Calculated properties

formula, symmetry, case, theory, remark, result, measured
MgV2O4, R3m, -, mBEEF, -, density of states within about 0.4 eV of the Fermi energy 0.351 states/eV per atom; spin polarisation of the electronic states near the Fermi level 100 %; maximum atom-resolved spin moment 2.000 μ_B, "MgV2O4 (tetragonally distorted spinel, I-4m2): ordered moment 0.47 μB (for V, neutron diffraction)"
CaY3Pt8, P3m1, -, OFR2, -, density of states within about 0.4 eV of the Fermi energy 0.618 states/eV per atom, -
In7N3P3As, Cm, "silicon-on-indium substitution (SiIn) (site 1 of 7), 14.3% Si", LDA, -, density of states within about 0.4 eV of the Fermi energy 0.177 states/eV per atom, -
CaRh3O4, Pm-3n, "N substituting for O, 1 in 16", r2SCAN, -, density of states within about 0.4 eV of the Fermi energy 0.734 states/eV per atom, -
α-FeSi2, -, "scandium-on-iron substitution (ScFe), 25% Sc", HSE06, -, density of states within about 0.4 eV of the Fermi energy 0.155 states/eV per atom; spin polarisation of the electronic states near the Fermi level 79.68 %; total magnetization of the cell 4.991 μ_B; maximum atom-resolved spin moment 2.178 μ_B, -
PtMn, P4/mmm, "iridium-on-platinum substitution (IrPt), 1 in 16", HSE06, "doubtful: the run may have ended in a false, metastable or unconverged electronic or spin state", density of states within about 0.4 eV of the Fermi energy 0.266 states/eV per atom; maximum atom-resolved spin moment 4.404 μ_B, -
Y3Pt8Cu, P1, "neutral interstitial oxygen atom (O_i), 36-atom cell", r2SCAN, -, density of states within about 0.4 eV of the Fermi energy 0.497 states/eV per atom, -
Mg2Au4CuSn, R-3m, -, LDA, -, density of states within about 0.4 eV of the Fermi energy 0.291 states/eV per atom, -